[PBE] Li₂TaVO₆ (space group R3̄), with the lattice vectors of Li₂TaPO₆: hole mass (harmonic mean over directions) = 0.650 m_e
[LDA] InSn (space group P6₃/mmc), +0.5% equibiaxial strain in (112̄0) (remark: doubtful): density of states within about 0.2 eV of the Fermi level = 0.549 states/eV per atom, mean Fermi velocity = 10.78 10⁵ m/s
[SevenNet-0 (machine-learned potential)] ZrTa₂C₃ (space group P2₁/m), ε_[001] = -0.5%, uniaxial: volume = 11.8 Å³/atom
[PBE] RuCu₂ (space group I4/mmm), with the lattice vectors of CoCu₂: mean distance to the nearest neighbour = 2.492 Å, mean distance from the Ru site to its 12 nearest neighbours = 2.571 Å
[GFN1-xTB (tight binding)] W₃VS₈ (space group Pmm2): bulk modulus = 55 GPa
[PBEsol] CsICl₂ (space group R3̄m), shear strain of +1.5% between the [0001] and [11̄00] directions: lowest optical phonon at the zone centre (negative if imaginary) = 41.88 cm⁻¹
[HSE06] Sb3As (space group R-3m), +3% biaxial strain in the (0001) plane, other dimensions held: calculated band gap = 0.00 eV
[PET-MAD-S 1.6 (machine-learned potential)] TaTiGeSi3 (space group C2): volume = 14.5 Å³/atom
[PBE] ZnCdP₂S₆, two-dimensional (2D) nanosheet, isotropic in-plane strain of +1%: electron affinity = 4.33 eV
[PBEsol] Zr₄TiO₁₀ (space group Immm): formation energy = -3.34 eV/atom
[PBEsol] Mg₃P₂ (space group P3̄m1): electron effective mass = 0.33 m_e
[PET-OMAD-S (machine-learned potential)] HfV2Si6 (space group C222): lowest optical phonon at the zone centre (negative if imaginary) = 120.9 cm⁻¹
[LDA] Mo₃Ru₃Al₅ (space group Cm), +1.2% equibiaxial strain in (001): density of states within about 0.4 eV of the Fermi level = 0.734 states/eV per atom, energy relative to the unstrained cell = 3.093 meV/atom, mean in-plane stress, positive in tension = 2.681 GPa
[PBE+U] CrFeV₂O₈ (space group C2/m): volume = 12.6 Å³/atom
[GW (G0W0@LDA)] CaBe₂N₂ (space group P3̄m1): calculated band gap = 3.57 eV
[GW (G0W0@PBE)] AlBN₂ (space group P3m1), at p = 2 GPa: calculated band gap = 5.52 eV
[PBE] HfW₂O₆ (space group C2), with the lattice vectors of HfTi₂O₆: density of states within about 0.2 eV of the Fermi level = 0.458 states/eV per atom
[optB86b-vdW] SiSn (space group Pmma), -2.4% equibiaxial strain in (001): energy relative to the unstrained cell = 10.15 meV/atom, mean in-plane stress, positive in tension = -2.566 GPa
[r2SCAN+rVV10] Pb₂TiNbO₆ (space group P4/mmm): magnetic moment = 0.07 μB/atom
[CHGNet 0.3.0 (machine-learned potential)] heazlewoodite-type Ni₃Se₂, -0.5% equibiaxial strain in (0001): volume = 15.2 Å³/atom [expt.: unstrained Ni3Se2 (R32): volume = 15.21 Å³/atom (diffraction)]
[r2SCAN+rVV10] Ni₂In₃ (space group P3̄m1): density of states within about 0.2 eV of the Fermi level = 0.334 states/eV per atom
[SevenNet-l3i5 (machine-learned potential)] MoSi2-type Hf₂Cu, +1.6% (001) biaxial strain, out-of-plane dimension fixed: energy relative to the unstrained cell = 7.144 meV/atom, mean in-plane stress, positive in tension = 3.712 GPa
[LAK] YLuO₃ (space group P3m1), +3% equibiaxial strain in (0001): electron effective mass = 0.90 m_e
[SevenNet-l3i5+D3(BJ) (machine-learned potential)] Pb₂AlTaO₆ (space group P4/mmm): volume = 12.4 Å³/atom
[PBE+D4] Bi2Sb2Se3Te3 (space group R3m), -1% biaxial strain in the (0001) plane (remark: doubtful: the gap is so narrow that the bands may be inverted): electron effective mass = 0.16 m_e
[LDA] Hf₃NbO₈ (space group Amm2) (remark: doubtful: it includes the strain energy of another functional's geometry): formation energy = -3.60 eV/atom
[PBE] Pt₃Pd₂Ni₃Si₄ (space group Pm), ε_[001] = +1%, uniaxial: volume = 13.6 Å³/atom
[PBEsol] BeTeO4 (space group I-4), +3.6% shear strain between [100] and [001]: energy relative to the unstrained cell = 1.032 meV/atom, shear stress = 0.629 GPa
[PBE] Co2P (space group Fm-3m), +2.25% biaxial strain in the (001) plane, other dimensions held: mean Fermi velocity = 4.674 10⁵ m/s
[r2SCAN+SOC] LiCaSn (space group P6̄m2): calculated band gap = 0.00 eV
[PBEsol] In₅AlP₆ (space group Cm), ε_[001] = -1.5%, uniaxial: volume = 24.4 Å³/atom
[PBE0] MnZn₄S₅ (space group P3m1): largest spin moment on one atom = 4.484 μB